Simulation summary

rVV10 predicts that boron nitride in Fmm2 (ε_[100] = +2.4%, uniaxial) has a calculated lowest direct band-gap energy E_dir of 4.422 eV. Measurements on BN (hexagonal (h-BN), P63/mmc) find a smallest direct gap of 6.4 eV (film, 300 K, photocurrent spectroscopy).
HSEsol predicts that Al4As3Sb in Amm2 has a calculated lowest direct band-gap energy E_dir of 1.409 eV.
SCAN gives H2Mg2O5Si in Imm2 (+1% biaxial strain parallel to (001)) a calculated lowest direct band-gap energy E_dir of 5.228 eV.
hybrid DFT (HSE06) predicts that gallium phosphide (in the unit cell of AlP) has a calculated lowest direct band-gap energy E_dir of 2.921 eV. Experimentally, unstrained GaP (zincblende, F-43m) has a smallest direct gap of 2.78 eV (300 K, at zone centre).
r²SCAN+rVV10 gives Ge3Si in P-3m1 a calculated lowest direct band-gap energy E_dir of 0.572 eV.
PBE0 predicts that Ag2AlH8Y in I-4 has a calculated lowest direct band-gap energy E_dir of 2.755 eV.
PBE0@PBE predicts that β-NaFeO2-type magnesium silicon nitride (+1.2% biaxial strain parallel to (010)) has a calculated lowest direct band-gap energy E_dir of 6.461 eV. In the lab, MgSiN2 (Pna21) shows a smallest direct gap of 6.35 eV (film, optical transmittance).
DFT (r2SCAN) gives GeInO7ScSi in P1 a calculated lowest direct band-gap energy E_dir of 3.987 eV.
HSE06@PBE gives gamma-gallium selenide (-0.8% biaxial strain parallel to (0001)) (remark: doubtful: the step to a band edge, which was taken from another method's bands, may not hold here) a calculated lowest direct band-gap energy E_dir of 1.614 eV. Measurements on unstrained GaSe (R3m) find a band gap of 2.0 eV.
DFT (LDA) predicts that strontium sulfite in P2_1/m has a calculated lowest direct band-gap energy E_dir of 4.119 eV.
DFT (PBE) gives AlAs2Ga2P in P3m1 a calculated lowest direct band-gap energy E_dir of 0.785 eV.
hybrid DFT (HSE06) gives cubic STO in Pm-3m (-2% biaxial strain parallel to (001)) a calculated lowest direct band-gap energy E_dir of 3.702 eV. As measured, unstrained SrTiO3 (perovskite, Pm-3m) has a smallest direct gap of 3.75 eV (ellipsometry).
GW (G0W0@PBE) predicts that bromellite (beryllium oxide) (+2.25% [0001]/[11-20] shear strain) has a calculated lowest direct band-gap energy E_dir of 10.30 eV. In experiments on unstrained BeO (P63mc), the band gap is 10.5 eV (300 K, average over anisotropy).
DFT (LDA) predicts that InGaScAlO6 in R3 has a calculated lowest direct band-gap energy E_dir of 2.754 eV.
PBE0 gives double perovskite BYNO a calculated lowest direct band-gap energy E_dir of 5.151 eV. Experimentally, it has a band gap of 3.8 eV (powder, diffuse reflectance).
HSE06@PBE gives BiHf2KO6 in Amm2 (initial space group Amm2) a calculated lowest direct band-gap energy E_dir of 5.260 eV.